In2GaP3 in I-4m2, (100) surface, 10.1 Å film / PBEsol+D3(BJ) / calculated E_g^dir: 1.274 eV
TiO2(B) in #12, (110) face, 10.7 Å film / DFT (PBEsol) / calculated E_g^dir: 2.843 eV; vs experimental value: bulk TiO2 (anatase, I41/amd): smallest direct gap = 3.98 eV (experiment quoted from earlier work)
ordered In0.4Ga0.4Al0.2P(11-20) surface in #160, 7.9 Å film / HSEsol / calculated E_g^dir: 2.305 eV
MgGeO3(100) surface in #12, 12.4 Å film / r2SCAN meta-GGA / calculated E_g^dir: 3.674 eV; vs experimental value: bulk MgGeO3 (Pbca): optical gap = 5.68 eV (polycrystal, 295 K, diffuse reflectance)
Mg2SnS3(010) surface in #71, 5.5 Å film / HSE06 hybrid DFT / calculated E_g^dir: 3.121 eV
KCaCO3F(11-20) surface in #187, 10.3 Å film / HSE06@PBE / calculated E_g^dir: 5.655 eV
thortveitite-type In2Si2O7 / HSE06@PBE / calculated E_g^dir: 4.768 eV
ZrSiO4(100) surface in #119, 7.4 Å film / HSE06@PBE / calculated E_g^dir: 5.349 eV
Ge3SSeTe(11-20) surface in #156, 5.9 Å film / HSE06 hybrid DFT / calculated E_g^dir: 0.945 eV
hexagonal ZnS / GLLB-SC / calculated E_g^dir: 3.851 eV; vs experimental value: band gap = 3.91 eV (2H, 2 K, gap at Gamma)
GaAlPSb in P3m1, (11-20) surface, 8.2 Å film / LAK / calculated E_g^dir: 1.681 eV
ordered GeS0.5Se0.5 in #26, 2D sheet, 2 layers / GLLB-SC / calculated E_g^dir: 2.084 eV; vs experimental value: bulk GeS0.5Se0.5 (alloy, Pnma): smallest direct gap = 1.38 eV (polarised absorption and photoreflectance)
β-PbO in Pbcm / PBE+D3 / calculated E_g^dir: 2.084 eV; vs experimental value: PbO (P4/nmm): smallest direct gap = 2.84 eV (300 K, optical absorption)
alpha-quartz GeO2(0001) surface, 5.7 Å film / HSE06 hybrid DFT / calculated E_g^dir: 3.569 eV; vs experimental value: bulk GeO2 (hexagonal, quartz type, P3121): band gap = 6.6 eV
ordered W0.5Mo0.5O3 in #31, 2D sheet, 1 layer / HSE06@PBE / calculated E_g^dir: 3.842 eV
CuPt-ordered Ga2PAs in R3m, (11-20) surface, 5.8 Å film / HSE06@PBE / calculated E_g^dir: 1.103 eV; vs experimental value: GaP0.5As0.5 (alloy, F-43m): smallest direct gap = 2.04 eV (polycrystal, 1e+17 carriers per cm³, 300 K, electroreflectance)